When cubic HfSrO3 (Pm-3m, No. 221) is calculated with HSE06@PBE, the calculated E_g^dir is 5.871 eV. As measured, HfSrO3 (Pnma) has a band gap of 6.1 eV (film, spectroscopic ellipsometry).
We ran SevenNet-l3i5 (machine-learned potential) on Ca2In3As3 (P4mm) (-1% uniaxial strain along [110]) and found that its volume per atom is 25.9 Å^3/atom.
We ran SevenNet-0 (machine-learned potential) on AlScGa2O6 (R3, No. 146) and found that its volume per atom is 10.2 Å^3/atom.
When WSnSe4 (P2/m, No. 10) is calculated with vdW-DF, the formation enthalpy is -0.27 eV per atom.
When SnMg2SiO6 (R3, No. 146) (uniaxial strain ∥ [0001]: +3.6%) is calculated with PBE+D3(BJ), the volume per atom is 10.3 Å^3/atom.
We ran DFT (PBE) on Al9CoLi3Si5 (P-62m, No. 189) and found that its net magnetization is 0.00 μ_B/atom.
When Hg2CdSeTe2 (P3m1, No. 156) is calculated with Stillinger-Weber (force field), the volume per atom is 31.7 Å^3/atom.
When Ni3In2Sb2 (C2/m) (+3% biaxial strain in the (001) plane) is calculated with LAK, the average DOS within approximately ±0.2 eV of the Fermi level is 0.330 states/eV per atom.